| Formula | Space group | Case | measured | Functional | Remark | Result |
|---|---|---|---|---|---|---|
| tetragonal Sr2CaSnO | P4/mmm | - | - | DFT (r2SCAN) | - | cell volume per atom 25.8 A^3/atom |
| rhombohedral TiB2 | R-3m | - | TiB2 (P6/mmm): formation enthalpy -77.4 kcal/mol (298 K, oxygen bomb calorimetry) | DFT (r2SCAN) | - | E_form -0.72 eV per atom |
| La2OS2 | P4/nmm | - | - | HISS | - | computed Eg^dir 1.049 eV; hole effective mass mh* harmonically averaged over directions 1.147 m0 |
| rhombohedral AgBiSe2 | - | - | volume 24.77 Å³/atom (diffraction) | r2SCAN+rVV10 | - | cell volume per atom 24.5 A^3/atom |
| orthorhombic MgHg4Zn2S7 | Imm2 | - | - | DFT (PBEsol) | - | E_form -0.52 eV per atom |
| Sc5Co4Ge | P4/mmm | - | - | DFT (PBEsol) | - | cell volume per atom 15.3 A^3/atom |
| orthorhombic Sn3Se2Te | Cmc2_1 | - | - | SOGGA | doubtful: it includes the strain energy of another functional's geometry | relative energy vs. the P-3m1 polymorph 162.9 meV/atom |
| hexagonal YAgO2 | P6_3/mmc | - | - | DFT (r2SCAN) | - | K0 116 GPa |
| hexagonal Ni5Cu | P-6m2 | - | - | hybrid DFT (HSE06) | - | electronic DOS in a window of about ±0.2 eV centered on the Fermi energy 0.295 states/eV per atom; spin polarization near the Fermi level -24.56 %; highest spin magnetic moment among all atomic sites 1.059 Bohr magnetons |
| monoclinic Cu2Al2SeTe3 | C2 | - | - | DFT (LDA) | - | cell volume per atom 25.2 A^3/atom |
| orthorhombic Ag2ZnGeSe3Te | Ama2 | - | - | PET-OMAD-S (machine-learned potential) | - | G_VRH 13.67 GPa; VRH Young's modulus 37.73 GPa; highest Gamma-point phonon wavenumber of the calculated cell 238.8 cm⁻¹; energy per atom referenced to the Cm atomic arrangement 32.23 meV/atom; Poisson's ratio (Hill) 0.380; polycrystalline longitudinal elastic wave velocity vl 3.487 km s⁻¹ |
| Ba4Sn | I4/m | - | - | r2SCAN+SOC | - | electronic DOS in a window of about ±0.2 eV centered on the Fermi energy 0.899 states/eV per atom |
| orthorhombic Sn3GeO8 | Immm | biaxial ε∥ = -1.6%, (001) plane | - | DFT (PBEsol) | - | strong-absorption onset (α = 10 μm⁻¹) 3.607 eV; reflectance (589 nm) 14.97 %; n(589 nm) 2.259; k at 589 nm 0.073; n(193 nm) 2.371; k at 193 nm 0.646 |
| BeZn2Se2Te | P3m1 | - | - | TASK | - | hole effective mass mh* harmonically averaged over directions 0.361 m0 |
| monoclinic Co3IrNi2 | P2/m | - | - | DFT (r2SCAN) | - | K0 214 GPa |
| Ga4Al3As7 | R3 | - | - | DFT (PBEsol) | - | computed E_gap 1.05 eV |
| rhombohedral Ta2W3Ti2 | R-3m | - | - | DFT (PBEsol) | - | computed E_gap 0.00 eV |
| rhombohedral MgIrZn2O6 | R3 | external pressure of 15 GPa | - | DFT (PBEsol) | - | electronic DOS in a window of about ±0.2 eV centered on the Fermi energy 0.574 states/eV per atom |
| trigonal CaEu2Al6Ge6 | P-31m | - | - | DFT (PBEsol) | - | electronic DOS in a window of about ±0.4 eV centered on the Fermi energy 1.062 states/eV per atom; spin polarization near the Fermi level 87.11 %; highest spin magnetic moment among all atomic sites 6.511 Bohr magnetons |
| tetragonal Mg2SnGeP4 | I-4 | - | - | GW (G₀W₀@HSE06) | - | computed E_gap 2.54 eV |
| tetragonal BaAg2As2 | I4/mmm | -0.8% uniaxial strain parallel to [001] | - | DFT (r2SCAN) | - | reflectance (589 nm) 39.04 %; n(589 nm) 3.050; k at 589 nm 1.900; n(193 nm) 1.389; k at 193 nm 1.841 |
| orthorhombic B4NAsSb2 | Amm2 | - | - | hybrid DFT (HSE06) | doubtful: it includes the strain energy of another functional's geometry | E_form 0.53 eV per atom |
| SrMoO3 | I4/mcm | - | - | DFT (r2SCAN) | - | reflectance (589 nm) 87.85 %; n(589 nm) 0.112; k at 589 nm 1.569; n(193 nm) 1.988; k at 193 nm 0.714 |
| hematophanite (Pb4Fe3O8Cl) | - | external pressure of 12 GPa | Pb4Fe3O8Cl (P4/mmm) at ambient pressure: ordered moment 3.94 μB (for Fe, 10 K, neutron powder diffraction) | DFT (r2SCAN) | - | spin polarization near the Fermi level -58.59 %; highest spin magnetic moment among all atomic sites 3.949 Bohr magnetons |
| orthorhombic HfTi2Fe3Ir3Ga3 | Imm2 | - | - | DFT (r2SCAN) | - | E_form -0.57 eV per atom |
| orthorhombic SrScAgTe3 | Cmcm | - | - | DFT (r2SCAN) | - | cell volume per atom 29.5 A^3/atom |
| trigonal CoNiV2As4 | P-3m1 | - | - | SevenNet-l3i5 (machine-learned potential) | - | G_VRH 48.63 GPa; VRH Young's modulus 132.2 GPa; elastic constant C11 176.4 GPa; elastic constant C12 119.0 GPa; elastic constant C13 149.3 GPa; elastic constant C33 295.9 GPa |
| monoclinic Cd3Sn2Se3TeS | Cm | - | - | hybrid DFT (HSE06) | - | cell volume per atom 30.8 A^3/atom |
| tetragonal TaWFe2Co8 | P-4m2 | - | - | MACE-MPA-0 (machine-learned potential) | - | cell volume per atom 12.0 A^3/atom |
| BaIrRh2In4 | R-3m | +1.5% biaxial strain in the (11-20) plane | - | DFT (r2SCAN) | - | electronic DOS in a window of about ±0.2 eV centered on the Fermi energy 0.526 states/eV per atom; strain energy 4.175 meV/atom; mean in-plane stress σ∥ (positive = tensile) 1.890 GPa |
| rhombohedral Ni3ZnO7 | R-3 | under biaxial strain of +2% in the (0001) plane, other dimensions fixed | - | hybrid DFT (HSE06) | - | computed Eg^dir 2.510 eV; strain energy 10.48 meV/atom; mean in-plane stress σ∥ (positive = tensile) 8.286 GPa |
| monoclinic Ag5SbS4 | C2/m | +1% uniaxial strain parallel to [100] | - | MACE-MPA-0 (machine-learned potential) | - | strain energy 0.180 meV/atom; uniaxial stress (tension positive) 0.281 GPa |